First-principles data

SnReS3Se (P3m1); HSE06; total magnetic moment per atom 0.5 Bohr magnetons per atom
WC-type molybdenum monophosphide; PET-OMat-S (machine-learned potential); volume per atom 14 Å³/atom; vs expt.: volume = 14.35 Å³/atom (diffraction)
wurtzite magnesium telluride (P63mc); PBE+D3(BJ)+SOC; computed minimum direct energy gap 2.398 eV; vs expt.: band gap = 3.49 eV (β, wurtzite, direct)
GeSiO4 (Cmmm), +1% uniaxial strain along [100]; vdW-DF-C09; volume per atom 9 Å³/atom
NbWV2O8 (P2/m); MACE-MPA-0 (machine-learned potential) (remark: doubtful: it relaxed to a cell whose proportions differ from the given one's by over 8%); volume per atom 12 Å³/atom
Li2PtC2 (P-3m1), +1% uniaxial strain along [11-20]; PBE; density of electronic states g(E) within roughly 0.2 eV on either side of the Fermi level 0.023 states/eV per atom; strain energy 0.082 meV per atom; σ (uniaxial, tension positive) 0.268 GPa
PbZnSSe (R3m); LDA; computed bandgap 1.0 eV
SrAl2ZrO6 (R32), on the lattice of BaAl2ZrO6; B3LYP; computed bandgap 5.3 eV
GeSi5N8 (Pm), -3.6% biaxial strain in the (001) plane; GFN1-xTB (tight binding); electron effective mass 0.76 m_0
NbMnP (Pnma), -1% uniaxial strain along [010]; MACE-MPA-0 (machine-learned potential); strain energy 0.417 meV per atom; σ (uniaxial, tension positive) -1.026 GPa
InAl2As3 (P3m1), on the lattice of InAl2Sb3; r2SCAN; Hill-averaged shear modulus GH 26.76 GPa; polycrystalline Young's modulus (Hill) 52.74 GPa; elastic constant C11 53.25 GPa; elastic constant C12 0.43 GPa; elastic constant C13 -2.83 GPa; elastic constant C33 57.69 GPa
PbB2GeO6 (R-3); PBE; computed bandgap 3.4 eV
FeCo2NiB4 (Pm); LDA (remark: doubtful); density of electronic states g(E) within roughly 0.2 eV on either side of the Fermi level 0.211 states/eV per atom
Zr2CN (P4/mmm), +2.25% uniaxial strain along [100], other dimensions held; PBEsol; DOS at the Fermi level 0.246 states/eV per atom; ⟨vF⟩ 7.887 10⁵ m/s; strain energy 8.935 meV per atom; σ (uniaxial, tension positive) 10.17 GPa
YHfFe4 (F-43m), spins ferromagnetic; LDA; density of electronic states g(E) within roughly 0.2 eV on either side of the Fermi level 0.989 states/eV per atom; spin polarization near the Fermi level 9.69 %; largest atomic spin magnetic moment 1.534 μ_B
ScNi6AsP3 (P-6m2); PBE; volume per atom 13 Å³/atom
NbZr2O6 (Immm), -2.4% biaxial strain in the (001) plane; PBE; volume per atom 11 Å³/atom
Na2H2OS (Pm); vdW-DF-C09; formation energy from the elements -1.2 eV/atom
Co2NiPt3 (P-3m1); PBE; formation energy from the elements 0.0 eV/atom
h-boron nitride; r2SCAN+rVV10; electron effective mass 0.54 m_0
diantimony tritelluride (R-3m); PBE+D3 (remark: without LO-TO splitting); highest phonon wavenumber at q = 0 (without LO–TO splitting) 165 cm-1; vs expt.: highest zone-centre phonon = 166.4 cm⁻¹ (Raman)
VReS4 (P-6m2), at 2 GPa; rev-vdW-DF2; density of electronic states g(E) within roughly 0.2 eV on either side of the Fermi level 0.901 states/eV per atom
RhCu3 (Cmmm), -1.5% biaxial strain in the (001) plane; r2SCAN; density of electronic states g(E) within roughly 0.2 eV on either side of the Fermi level 0.665 states/eV per atom; ⟨vF⟩ 4.185 10⁵ m/s
CoIrGeSi (Pmn21); LDA; formation energy from the elements -0.5 eV/atom